crystal; symmetry; system; functional; remark; calculated band gap E_g [eV]; measured
CdI2-type HfS2; -; under +3.38% shear between [1-100] and [0001]; GW (G₀W₀@PBE); -; 1.76; unstrained HfS2 (P-3m1): band gap = 2.0 eV (indirect)
Cd2STe; No. 156; +2% (0001) biaxial strain; B3LYP; -; 1.17; -
hexagonal WO3; No. 191; -; HSE06@PBE; -; 2.21; WO3 (P6/mmm): band gap = 2.81 eV (nanostructure, UV-vis diffuse reflectance)
In4AlP5; R3m; -2.4% biaxial strain in the (10-10) plane; PBE; -; 0.85; Al0.2In0.8P (P63mc): band gap = 1.8 eV (nanostructure, 300 K, broad cathodoluminescence peak assigned to the shell)
SiGe3; P-4m2; +2.4% biaxial strain in the (001) plane; WC; -; 0.00; -
Au3Bi2; No. 164; -; r2SCAN; -; 0.00; -
Cu2TeSe; No. 187; -; RPBE+D3; -; 0.00; -
HfMoCN; No. 174; external pressure of 4 GPa; r2SCAN; -; 0.00; -
MgGeN2; No. 156; -1% (0001) biaxial strain; HSE03; -; 1.12; MgGeN2 (Pna21): band gap = 4.28 eV (film, optical transmittance)
Sc2YAlO6; R3; -; PBE; -; 4.50; -
TaSnSe4; No. 10; -; PBE+D3(BJ); -; 0.00; -
Pb2MgMoO6; I4/m; -; GLLB-SC; -; 2.67; -
MoSSe; No. 187; -; GW (G₀W₀@PBE); doubtful; 1.02; MoSSe (Janus 1H monolayer, P3m1): optical gap = 1.75 eV (monolayer, 77 K, photoluminescence)
Ti4C3N; No. 166; fixed Hf4C3N cell; PBEsol; -; 0.00; -
HfZrO4; No. 115; -; GW (G₀W₀@PBE); -; 5.86; -
RuPd2NiSi8; No. 8; -; WC; -; 0.00; -
W3MoSi8; No. 12; external pressure of 10 GPa; WC; -; 0.00; -
Ga3AlN4; No. 6; -; PBEsol; -; 2.38; Al0.25Ga0.75N (alloy, amorphous): optical gap = 4.1 eV (film, from transmission cutoff near 300 nm, UV-visible transmission)
Ge2SbScS5; No. 156; -; PBE0; -; 1.67; -
CdZn2S2Te; No. 44; -; PBEsol+D3; -; 0.43; -
HfMo3N4; No. 164; under +4.5% shear between [1-100] and [0001]; PBE; -; 0.00; -
YSc2Ga3N6; No. 12; -; PBE; -; 0.00; -
MgSnS2; -; sheet; PBE+SOC; -; 1.51; -
InGaO3 II; -; -2% (0001) biaxial strain; mBJ; -; 3.94; unstrained InGaO3 (β-Ga2O3 type, C2/m): band gap = 3.3 eV (approximate)
Ge2V2Te5; No. 156; -; HSEsol; -; 0.00; -
tetragonal ZrO2; -; -0.8% (001) biaxial strain; LDA; -; 4.01; unstrained ZrO2 (tetragonal, P42/nmc): band gap = 5.8 eV
SrPbTi2O6; I4mm; -2.25% uniaxial strain along [001]; HSE03; -; 2.93; Pb0.5Sr0.5TiO3 (alloy): optical gap = 3.55 eV (film)
Hf2GeSiO8; No. 47; -; HSE06@PBE; -; 3.10; -
AsSbSeTe2; No. 160; -; r2SCAN+rVV10; -; 0.53; -
NbW2Si6; No. 69; -1% [001] uniaxial strain; PBE; -; 0.00; -
InSbSe3; -; sheet; HSE06; -; 1.21; -
VW2Ge3Si3; No. 107; -; optB88-vdW; -; 0.00; -